Simulation summary

Within LDA, In2GaAs3 (Imm2) is found to have a ΔH$_{f}$ of -0.23 eV atom⁻¹. hexagonal hafnium carbide (P6$_{3}$/mmc) was studied in PBEsol, where its mean density of states in a window of roughly ±0.2 eV centred on E$_{F}$ equals 0.090 states/eV per atom. Si2N2O (Cmc21) (-1% biaxial strain in the (100) plane) was studied in MACE-MPA-0 (machine-learned potential), where its volume per atom equals 12.0 Å³ per atom. As measured, unstrained Si2N2O (Cmc21) has a volume of 11.81 Å³/atom (diffraction). Within HSE06@PBE, tetragonal Hf$_{2}$O$_{8}$SiSn (I$\bar{4}$m2) (under biaxial strain of -1.5% in the (001) plane) is found to have a calculated bandgap energy of 5.13 eV.